Computed values

CdO (space group Fm-3m)
functional: PBEsol
bulk modulus: 146 GPa
lab value: bulk modulus = 147 GPa (powder, high-pressure X-ray diffraction)

TaTi4W5 (space group P4/mmm)
functional: PBEsol
bulk modulus: 214 GPa

MnCr6Al5 (space group Cmmm)
functional: MACE-MPA-0 (machine-learned potential)
bulk modulus: 107 GPa

tetragonal Ti₂TaAl (space group No. 123)
functional: EAM (force field)
remark: doubtful: it relaxed to a cell whose proportions differ from the given one's by over 8%
bulk modulus: 97 GPa

tetragonal SrPtSn₂Ge (space group No. 107)
functional: PBEsol
bulk modulus: 76 GPa

hexagonal Zr₆PdSe₂ (space group No. 189)
functional: PET-OMat-S (machine-learned potential)
bulk modulus: 112 GPa

cubic Cs₂CuRhF₆ (space group No. 225)
functional: PBEsol
bulk modulus: 68 GPa

tetragonal TiAlCo₂ (space group No. 123)
functional: SevenNet-l3i5 (machine-learned potential)
bulk modulus: 192 GPa